DFT results

Crystal, Space group, System, Functional, Remark, Result, lab value
C4H12P10S8, "P-1, #2", pressurized to 1 GPa, rVV10, without LO-TO splitting, highest zone-center phonon 2610 cm⁻¹, -
Co4CuSe8 (cobalt copper selenide), "F-43m, #216", uniaxial strain ∥ [001]: +1.2%, vdW-DF3-opt1, -, "density of states within about 0.4 eV of the Fermi level 0.538 states/eV per atom; energy relative to the unstrained cell 0.402 meV/atom; uniaxial stress, positive in tension 0.751 GPa", -
Ca6W2N6O, "R-3, #148", -, r2SCAN meta-GGA, -, hole mass (harmonic mean over directions) 1.004 m_e; median energy of the optical transitions 5.647 eV, -
AgHgSI, "Pmma, #51", "biaxial ε∥ = +1.6%, (001) plane", DSH, -, calculated band gap 2.77 eV, -
SnSi3O8, Immm, -1.5% uniaxial strain along [100], rigid-ion Morse (force field), -, volume 9.2 Å³ per atom, -
IrO2, Pa-3, -, LDA (VWN), -, density of states within about 0.4 eV of the Fermi level 0.613 states/eV per atom, -
PdPb3P4, I-42m, -, SevenNet-l3i5 (machine-learned potential), -, elastic constant C44 16.24 GPa; Poisson's ratio (Hill average) 0.421; longitudinal speed of sound in a polycrystal 3.892 km/s; transverse speed of sound in a polycrystal 1.435 km/s; elastic Debye temperature 161.0 K, -
Ca2Ni6Cu3Ag intermetallic, "Imm2, #44", uniaxial strain ∥ [001]: -0.75%, r2SCAN meta-GGA, -, volume 14.3 Å³ per atom, -
Ba3Sb2P4, "C2/c, #15", -, SevenNet-0 (machine-learned potential), doubtful: it relaxed to a cell whose proportions differ from the given one's by over 8%; without LO-TO splitting, highest zone-center phonon 274 cm⁻¹, -
Sr4GaSi3 (strontium gallium silicide), "Pmm2, #25", uniaxial strain ∥ [001]: -1%, r2SCAN meta-GGA, -, longest distance from Ga to its first shell of neighbours 2.550 Å; mean transverse strain 0.194 %, -
Al3BNP3, Cm, -, DFT (PBEsol), -, formation energy -0.41 eV per atom, -
K3NaAu2Sb2 (potassium sodium gold antimonide), "Pm, #6", -, DSH, -, calculated smallest direct gap 1.683 eV, -
FeO, I4/mmm, -, DFT (PBEsol), not the ground state, transverse speed of sound in a polycrystal 2.497 km/s; elastic Debye temperature 394.8 K, "FeO (cubic, Fm-3m): Debye temperature = 494 K (298 K, from elastic constants, Fe1-xO, velocity of sound); FeO (rock salt, Fm-3m): transverse speed of sound = 3.06 km/s (polycrystal)"
WCr2PtC (tungsten chromium platinum carbide), "P4/mmm, #123", -, r2SCAN meta-GGA, -, density of states within about 0.4 eV of the Fermi level 0.680 states/eV per atom; shear modulus (Hill average) 140.5 GPa; Young's modulus (Hill average) 348.8 GPa; largest spin moment on one atom 1.877 μB; Poisson's ratio (Hill average) 0.241; longitudinal speed of sound in a polycrystal 5.638 km/s, -
BaMgPH, "P4/nmm, #129", -, SevenNet-0 (machine-learned potential), -, shear modulus (Hill average) 18.96 GPa; Young's modulus (Hill average) 49.34 GPa; elastic constant C11 83.27 GPa; elastic constant C12 25.12 GPa; elastic constant C13 26.90 GPa; elastic constant C33 54.39 GPa, -
LaPt intermetallic, "P63/mmc, #194", -, r2SCAN meta-GGA, -, elastic constant C13 64.44 GPa; elastic constant C33 117.9 GPa; elastic constant C44 25.85 GPa; Poisson's ratio (Hill average) 0.378; longitudinal speed of sound in a polycrystal 3.360 km/s; transverse speed of sound in a polycrystal 1.487 km/s, -
niobium diarsenide (NbAs2), "C2/m, #12", -, PBEsol+DMFT, -, largest lasting moment of a d shell in the paramagnet 0.000 μB; largest instantaneous moment of a d shell 1.711 μB; mass enhancement of the quasiparticles 1.059, -
Ga6N3As2Sb, "Cm, #8", -, optB88-vdW, -, density of states within about 0.4 eV of the Fermi level 0.081 states/eV per atom, -
HfW3C2N2, "R-3m, #166", -, HSE06 hybrid DFT, -, volume 10.6 Å³ per atom, -
Mg2Zn3S5, Imm2, -0.5% uniaxial strain along [010], r2SCAN meta-GGA, -, volume 20.7 Å³ per atom, -
Sc2SnTeSe4, "P1, #1", -, OFR2, -, hole mass (harmonic mean over directions) 1.026 m_e, -
hafnium trisulphide (HfS3), "P21/m, #11", -, HSE06+D3, -, lattice constant a 5.078 Å; lattice constant b 3.577 Å; lattice constant c 9.126 Å; density 5.542 g/cm³; mean distance to the nearest neighbour 2.312 Å; β of the conventional cell 96.86 °, "a = 5.114, b = 3.608, c = 8.974 Å (monoclinic ZrSe3-type, powder XRD, on the paper's own axes), density = 5.7 g/cm³"
CaYSeS, "R3m, #160", -, SevenNet-0 (machine-learned potential), -, bulk modulus 67 GPa, -
Ga2AlAs3 (gallium aluminum arsenide), "C222, #21", -, r2SCAN meta-GGA, -, bulk modulus 74 GPa, -